ZnBr2 (I41/acd) by BEEF-vdW => enthalpy of formation -0.93 eV per atom [expt.: formation enthalpy = -328 kJ/mol (298 K)]
B6 Br1 K3 O10 (R3m, rhombohedral) by r2SCAN0 => cell volume per atom 12.9 Å³ per atom [expt.: volume = 13.12 Å³/atom (296 K, diffraction)]
ferrous metasilicate (Pbca, orthorhombic) by r2SCAN+D4 (remark: in its own antiferromagnetic order) => net spin moment 0.00 μB/atom
ferroelectric lithium niobate by HSEsol => cell length a 5.095 Å, unit-cell edge length c 13.721 Å [expt.: a = 5.147, c = 13.856 Å (trigonal, distorted ilmenite type, single crystal)]
Bi1 Er1 O9 W2 (Pnma, orthorhombic) by r²SCAN => cell length a 31.889 Å, unit cell dimension b 5.633 Å, unit-cell edge length c 3.930 Å [expt.: a = 32.112, b = 5.64, c = 3.958 Å (293 K, diffraction, on the paper's own axes)]
hexagonal close-packed magnesium by MS2 (remark: the same as without the splitting, since it has no polar mode) => highest phonon frequency as q → 0 including the nonanalytic term 238 cm⁻¹
Rb2AgVS4 (Fddd) by r²SCAN => enthalpy of formation -1.13 eV per atom
Pd2Si (P-62m) by PBEsol => enthalpy of formation -0.77 eV per atom [expt.: formation enthalpy = -240.2 kJ/mol, or -0.8297 eV/atom]